Simulation summary

Task: estimate the PET-OMAD-S (machine-learned potential) result for tetragonal BaTiO3.
Answer: total energy with respect to the Amm2 structure 1.40 meV per atom

Task: estimate the r2SCAN result for Mo4AlC3 in P63/mmc, #194 (uniaxial strain ∥ [11-20]: -1.5%).
Answer: electronic density of states near the Fermi level (within about 0.4 eV) 0.631 states/eV per atom, strain energy 2.513 meV per atom and longitudinal stress in uniaxial tension (+) or compression (−) -4.487 GPa

Task: estimate the PET-MAD-S 1.6+D3(BJ) (machine-learned potential) result for ZnGeN2 in R3m, #160 (remark: without LO-TO splitting).
Answer: ω_max(Γ) 809 cm-1
In the lab, ZnGeN2 (Pna21) shows a highest zone-centre phonon of 785.9 cm⁻¹ (single crystal, polarized micro-Raman).

Q: What does PBE+U give for BaHoFe4O7 in P21, #4?
A: The ΔHf is -2.27 eV atom⁻¹.

Q: What does LDA give for GeSi4 in C2/m, #12 (uniaxial strain ∥ [010]: +1%)?
A: The effective mass of electrons is 0.27 m0.

Q: What does SevenNet-0 (machine-learned potential) give for Ge2SSe3 in C2, #5?
A: The lowest zone-center optical phonon frequency (negative if imaginary) is 47.40 cm-1.

Task: estimate the PBE result for AlIn2GaO6 in R3.
Answer: elastic constant C33 258.5 GPa, elastic constant C44 67.36 GPa, ν_VRH 0.311, longitudinal wave velocity of the polycrystalline aggregate 6.709 km/s, speed of sound (shear waves, polycrystal) 3.516 km/s and Debye temperature from elastic constants 520.8 K

Task: estimate the MACE-MPA-0 (machine-learned potential) result for CrMoC2 in R-3m, #166 (biaxial ε∥ = +2%, (0001) plane).
Answer: strain energy 10.41 meV per atom and mean in-plane stress σ∥ (positive = tensile) 8.591 GPa